Simulation summary

Al7O48TcY24 in P1, No. 1 | r2SCAN meta-GGA | mean atomic volume 13.1 Å³ per atom
nickel oxyhydroxide in Cm, No. 8 | r2SCANh | mean atomic volume 8.1 Å³ per atom
BBaCuGdO5 in P4bm, No. 100 | r2SCAN meta-GGA | mean atomic volume 12.4 Å³ per atom
Zn2CoTeO6 in R3 | r2SCAN+U | mean atomic volume 10.8 Å³ per atom
CaCrO6Te in P312, No. 149 | r2SCAN+rVV10 | mean atomic volume 12.4 Å³ per atom
lanthanum copper oxysulfide in P4/nmm, No. 129 | r2SCAN meta-GGA | mean atomic volume 16.9 Å³ per atom; vs experiment: volume = 17.00 Å³/atom (diffraction)
As32Mg7Si16SrZn8 in I-4, No. 82 | r2SCANh | mean atomic volume 22.7 Å³ per atom
Be35ReO36 in P3m1 | r2SCAN meta-GGA | mean atomic volume 7.1 Å³ per atom
B2BaIr2 in I4/mmm, No. 139 | r2SCAN meta-GGA | mean atomic volume 17.8 Å³ per atom
AlBi8Lu7O32 in C2, No. 5 | B3LYP | mean atomic volume 13.5 Å³ per atom
CsMn2P2 in I4/mmm, No. 139 | r2SCAN meta-GGA | mean atomic volume 24.4 Å³ per atom; vs experiment: volume = 23.87 Å³/atom (diffraction)
AuPSn2 in R-3m, No. 166 | r2SCAN meta-GGA | mean atomic volume 22.1 Å³ per atom
RaGaAlSe4 in P4/nbm | r2SCAN+rVV10 | mean atomic volume 29.9 Å³ per atom
Ni6SeSnTe in I4mm, No. 107 | r2SCAN+rVV10 | mean atomic volume 14.2 Å³ per atom
Ga26N27Pb in Fm-3m, No. 225 | r2SCANh | mean atomic volume 9.5 Å³ per atom
Ag8BiGa7S32Zn16 in I-42m, No. 121 | r2SCANh | mean atomic volume 20.9 Å³ per atom
N6ThY5 in C2/m, No. 12 | r2SCAN meta-GGA | mean atomic volume 15.2 Å³ per atom
MnNiO7P2 in C2, No. 5 | r2SCAN+U | mean atomic volume 10.9 Å³ per atom
GaGeO2 in R-3m, No. 166 | r2SCAN meta-GGA | mean atomic volume 11.8 Å³ per atom
C4O3Ti8 in R-3m, No. 166 | r2SCAN meta-GGA | mean atomic volume 10.6 Å³ per atom
hexagonal boron nitride | r2SCAN+rVV10 | mean atomic volume 8.8 Å³ per atom; vs experiment: volume = 9.04 Å³/atom (diffraction)
GeP15Pd48 in Cm, No. 8 | r2SCAN meta-GGA | mean atomic volume 14.7 Å³ per atom
O7Pt2Sc2 in Fd-3m, No. 227 | HSE06 hybrid DFT | mean atomic volume 10.8 Å³ per atom
Rh5Sn3 in Pbam, No. 55 | r2SCAN meta-GGA | mean atomic volume 16.0 Å³ per atom
HgTe2Zn in I-42d, No. 122 | r2SCAN+rVV10 | mean atomic volume 31.1 Å³ per atom
PSi31Y16 in Fmm2, No. 42 | GGA-PBEsol | mean atomic volume 18.7 Å³ per atom
BGe3Zr5 in P63/mcm, No. 193 | r2SCAN meta-GGA | mean atomic volume 18.0 Å³ per atom
C2UV in R-3m, No. 166 | r2SCAN meta-GGA | mean atomic volume 11.6 Å³ per atom
FeSn23Ge8Te32 in Cm | r2SCAN+rVV10 | mean atomic volume 30.8 Å³ per atom
O5Y2Zr in P21/c, No. 14 | r2SCAN meta-GGA | mean atomic volume 15.7 Å³ per atom
Cd2HgO3 in C2/m, No. 12 | r2SCAN meta-GGA | mean atomic volume 14.7 Å³ per atom
indium phosphide | HSE06+D3 | mean atomic volume 24.8 Å³ per atom; vs experiment: volume = 25.03 Å³/atom (diffraction)